DFT results

When Br4Ti (Pa-3) is measured, the volume is 35.67 Å³/atom (diffraction). When monoclinic Br₄Ti in P2₁/c is calculated with r2SCAN+rVV10, the atomic volume is 34.0 Å3/atom.

Experimentally, O7Sr2Ta2 (Cmc21) has a volume of 13.84 Å³/atom (diffraction). We ran DFT-r2SCAN on monoclinic O₇Sr₂Ta₂ in C2/m and found that its atomic volume is 17.8 Å3/atom.

When CuCdNp2O8 in Cmmm is calculated with DFT-r2SCAN, the atomic volume is 13.0 Å3/atom.

When monoclinic AgCs₃O₈P₂ in C2/m is calculated with DFT-r2SCAN, the atomic volume is 19.8 Å3/atom.

When orthorhombic IrLa₃Sb in Pnma is calculated with r2SCAN+rVV10, the atomic volume is 31.0 Å3/atom.

When orthorhombic AgLaPdSr in Amm2 is calculated with DFT-r2SCAN, the atomic volume is 28.1 Å3/atom.

When orthorhombic AlCs₂KSb₂ in Ibam is calculated with r2SCAN+rVV10, the atomic volume is 40.0 Å3/atom.

We ran DFT-r2SCAN on tetragonal CuPdRh in P4/nmm and found that its atomic volume is 13.4 Å3/atom.

We ran DFT-r2SCAN on monoclinic La₅O₁₂Tc₂ in C2/m and found that its atomic volume is 15.2 Å3/atom.

We ran DFT-r2SCAN on hexagonal N₂SSc₄Zn in P-6m2 and found that its atomic volume is 15.1 Å3/atom.

We ran r2SCAN+U on triclinic LiO₈S₂V in P1 and found that its atomic volume is 12.4 Å3/atom.

As measured, C2H7BF4N4O (P21/c) has a volume of 9.11 Å³/atom (120 K, diffraction). When C2H7BF4N4O in P21/c is calculated with r2SCAN+rVV10, the atomic volume is 8.7 Å3/atom.

When orthorhombic AlGa₂La in Ama2 is calculated with DFT-r2SCAN, the atomic volume is 21.9 Å3/atom.

When Pa2F9 in I-43m is calculated with DFT-r2SCAN, the atomic volume is 14.0 Å3/atom.

When tetragonal Ba₂F₂S₂Zn in P-4m2 is calculated with DFT-r2SCAN, the atomic volume is 21.6 Å3/atom.

We ran DFT-r2SCAN on monoclinic Ag₅Ga₂In₂ in C2/m and found that its atomic volume is 19.1 Å3/atom.

When trigonal BiI₆KMg in P312 is calculated with r2SCAN+rVV10, the atomic volume is 42.4 Å3/atom.

When tetragonal BaCu₂Ga₂ in I4/mmm is calculated with DFT-r2SCAN, the atomic volume is 21.6 Å3/atom.

In the lab, PbBi2Nb2O9 (Cmc21) shows a volume of 13.78 Å³/atom (diffraction). When PbBi2Nb2O9 in Cmc21 is calculated with DFT-r2SCAN, the atomic volume is 14.1 Å3/atom.

We ran DFT-r2SCAN on tetragonal BiCaMg₂N in P4/mmm and found that its atomic volume is 19.1 Å3/atom.

We ran r2SCAN+rVV10 on monoclinic Ba₃Br₂S₄ in C2/c and found that its atomic volume is 30.9 Å3/atom.

When cubic Co₇In₁₄Zr₉ in Fm-3m is calculated with DFT-r2SCAN, the atomic volume is 19.5 Å3/atom.

We ran DFT-r2SCAN on hexagonal BaRh₃Si₂ in P6/mmm and found that its atomic volume is 17.4 Å3/atom.

We ran DFT-r2SCAN on monoclinic AuCuSc₂Sn₂ in Pm and found that its atomic volume is 21.2 Å3/atom.

When Ca6Cu2N in P21/c is calculated with DFT-r2SCAN, the atomic volume is 27.0 Å3/atom.

We ran r2SCAN+U on CoBO3 in R-3c and found that its atomic volume is 7.8 Å3/atom.

When rhombohedral Co₇Fe in R-3m is calculated with DFT-r2SCAN, the atomic volume is 11.1 Å3/atom.

When triclinic Ag₂Br₈KMo in P-1 is calculated with r2SCAN+U+rVV10, the atomic volume is 28.3 Å3/atom.

When ZrPdSn (F-43m) is measured, the volume is 21.05 Å³/atom (diffraction). When ZrPdSn in Pnma is calculated with DFT-r2SCAN, the atomic volume is 19.8 Å3/atom.

When cubic O₆Rb₂TaU in Fm-3m is calculated with r2SCAN+U, the atomic volume is 14.7 Å3/atom.

When monoclinic MnMo₆Te₆ in C2/m is calculated with r2SCAN+rVV10, the atomic volume is 24.9 Å3/atom.

When tetragonal Cr₂F₁₁FrRa₂ in I4/mmm is calculated with r2SCAN+U, the atomic volume is 18.3 Å3/atom.